Computed values

[HSE06] CuPbScTe3 (No. 63): theoretical bandgap energy = 0.73 eV
[HSE06] Mo10PbRe2S10Se6Th (No. 2): theoretical bandgap energy = 1.44 eV
[HSE06] ordered Cs0.5K0.5I (No. 123): theoretical bandgap energy = 4.66 eV
[HSE06] F6GeN2O8S2 (No. 12): theoretical bandgap energy = 3.37 eV
[r²SCANh] Ag2NiTeO6 (R3): theoretical bandgap energy = 1.91 eV
[HSE06+D3] SSeSn (No. 160): theoretical bandgap energy = 1.26 eV; vs experiment: SSeSn (alloy, P-3m1): band gap 1.59 eV (nanostructure, diffuse reflectance)
[G0W0 with spin-orbit coupling] In3MgSb3Te (No. 160): theoretical bandgap energy = 0.78 eV
[HSE06] F3NaSn (No. 62): theoretical bandgap energy = 4.73 eV
[HSE06] AlMg2N4Sb (No. 31): theoretical bandgap energy = 3.09 eV
[HSE06] Al2S4Zn (No. 82): theoretical bandgap energy = 4.30 eV; vs experiment: Al2S4Zn (spinel, Fd-3m): band gap 3.42 eV
[HSE06] monoclinic Nd2O7Ti2 (No. 4) (remark: 4f levels left out): theoretical bandgap energy = 4.54 eV
[HSE06] Bi2PTe3I3 (P31m): theoretical bandgap energy = 1.44 eV
[r²SCAN+rVV10] LiCuAsP3 (P-1): theoretical bandgap energy = 0.46 eV
[PBEsol] HfSbTa2 (No. 63): theoretical bandgap energy = 0.00 eV
[r²SCAN+rVV10] Sn2GeTeSe2 (Pnma): theoretical bandgap energy = 0.77 eV
[HSE06] elpasolite Cs2NaBiF6 (Fm-3m): theoretical bandgap energy = 6.46 eV
[r²SCAN+rVV10] K2O7V2Zn (No. 113): theoretical bandgap energy = 3.53 eV
[HSE06 with spin-orbit coupling] AsSbSeTe2 (No. 156): theoretical bandgap energy = 0.41 eV
[HSE06] GeSbScTe4 (No. 62): theoretical bandgap energy = 0.69 eV
[DD-r²SCANH with spin-orbit coupling] AlF5Zn (No. 15): theoretical bandgap energy = 11.91 eV
[r2SCAN] PtSSn (No. 29): theoretical bandgap energy = 0.75 eV
[HSE06] IOSc (No. 12): theoretical bandgap energy = 3.09 eV
[r²SCAN+rVV10] orthorhombic BiSbSe3 (Pnma): theoretical bandgap energy = 1.07 eV
[r2SCAN] P4Sm3Th (No. 65) (remark: 4f levels left out): theoretical bandgap energy = 0.00 eV